DFT results

Compound; Space group; Case; experiment; Theory; Remark; Result
ZnMgS2; Pmc2_1; -3.6% uniaxial strain along [010], other dimensions held; -; TASK; -; theoretical smallest direct gap 4.426 eV
Al2Ga2ZnMgO8; Imm2; -0.5% biaxial strain in the (001) plane; -; evGW0@r2SCAN; -; "onset of strong absorption (10 per μm) 7.113 eV; reflectance at 589 nm 6.795 %; refractive index at 589 nm 1.705; extinction coefficient at 589 nm 0.000; refractive index at 193 nm 1.955; extinction coefficient at 193 nm 0.011"
Ir3Ge; Pm-3m; -; -; SevenNet-l3i5 (machine-learned potential); -; formation energy -0.03 eV per atom
Ca3FeN3; Cmcm; -; -; HSE; -; largest spin moment on one atom 2.483 μB
SnPb2SrTe3S; Pm; -2% uniaxial strain along [100]; -; PET-OMAD-S (machine-learned potential); -; volume 31.9 Å³ per atom
Ga2Hg3O6; R-3c; -; -; TASK; -; mean electron effective mass 0.66 electron masses
Mg2CrTaN4; P2/m; -; -; r²SCAN; -; mean electron effective mass 0.42 electron masses
In2NaAgSe4; I-42m; -; -; DFT-LDA; doubtful: the gap is so narrow that the bands may be inverted; hole mass (harmonic mean over directions) 0.179 m_e
CdCu3O4; Pm-3n; -; -; r²SCAN; -; volume 10.7 Å³ per atom
stannite Cu2CdGeSe4; I-42m; -1.5% biaxial strain in the (100) plane; unstrained Cu2CdGeSe4 (I-42m): band gap 1.29 eV (300 K); r2SCAN0; -; theoretical smallest direct gap 1.745 eV
UHg2; P6/mmm; -; -; PBEsol+SOC; -; net magnetic moment 0.97 μB per atom
LaRu2Ge; Cmcm; -; -; r²SCAN; -; volume 19.8 Å³ per atom